Simulation summary

- indium monosulfide (C2/m): HSE06@PBE calculated electronic band gap 1.39 eV; vs expt.: InS (Pnnm): band gap = 1.9 eV (single crystal, 300 K, optical measurements)
- TiTa (Cmmm): DFT-PBE calculated electronic band gap 0.00 eV
- CdZn2S3 (P3m1), (0001) biaxial strain, ε = -1.2%: DFT (LDA) calculated electronic band gap 1.38 eV
- CuSn3O4 (P4mm), +3% equibiaxial strain in (001), other strain components zero: DFT (LDA) calculated electronic band gap 0.00 eV
- Rh5Ga2As (Pbam), +1% biaxial strain in the (100) plane: DFT-PBE calculated electronic band gap 0.00 eV
- NbRh3 (Pm-3m): SCAN calculated electronic band gap 0.00 eV
- In3GaS4 (P3m1), on the lattice of In3GaSe4: PBEsol+D3 calculated electronic band gap 0.42 eV
- tungsten diphosphide (C2/m), +3% uniaxial strain parallel to [001]: DFT-PBEsol calculated electronic band gap 0.00 eV; vs expt.: unstrained WP2 (Cmc21): band gap = 0 eV (a metal, no gap)
- Sn3SiO8 (P2/m), at 20 GPa: DFT-PBEsol calculated electronic band gap 2.53 eV
- MgSiO3 (R3c), +3% uniaxial strain along [0001], other dimensions held: DFT-PBE calculated electronic band gap 4.48 eV; vs expt.: unstrained MgSiO3 (enstatite, Pbca): band gap = 8.8 eV (300 K, normal-incidence specular reflectance)
- Bi3Ta2N3O4 (I-4m2): DFT (r2SCAN) calculated electronic band gap 0.00 eV
- CdV2O6 (Fm-3m), at 5 GPa: DFT-PBEsol (remark: doubtful: the gap is so narrow that the bands may be crossed or inverted) calculated electronic band gap 0.05 eV
- W2Mo2S3Se5 (P3m1), -0.8% biaxial strain in the (0001) plane: PBE+D3(BJ) calculated electronic band gap 0.55 eV
- BaZnBiF (P4/nmm): DFT (r2SCAN) calculated electronic band gap 0.00 eV
- Bi2FeAlO6 (R3): hybrid DFT (HSE06) (remark: not the ground state) calculated electronic band gap 3.08 eV
- Mg2Cd2ZnHgTe6 (C2), (100) biaxial strain, ε = +0.5%: PBE+D3(BJ) calculated electronic band gap 0.77 eV
- SnGeS2, nanosheet, cell parameters taken from SnGeSe2: HSE06@PBE calculated electronic band gap 2.14 eV
- Pb3ZnS4 (R-3m), at 2 GPa: MS2 calculated electronic band gap 0.00 eV
- CsPbBr2I (Imma), C2/m atomic arrangement: hybrid DFT (HSE06) calculated electronic band gap 1.96 eV
- MgZnTe2 (Cm): rev-vdW-DF2+U calculated electronic band gap 1.63 eV
- Zr7Co6 (R-3m), cell parameters taken from Nb7Co6: DFT (r2SCAN) calculated electronic band gap 0.00 eV
- BeCl2 (P-3m1), +1.6% uniaxial strain along [1-100], other dimensions held: GW (G₀W₀@PBE) calculated electronic band gap 8.03 eV
- tetragonal lead titanate: GW (G₀W₀@PBEsol) calculated electronic band gap 3.85 eV
- Pb4S3Se (Cmmm): PBEsol0 calculated electronic band gap 1.47 eV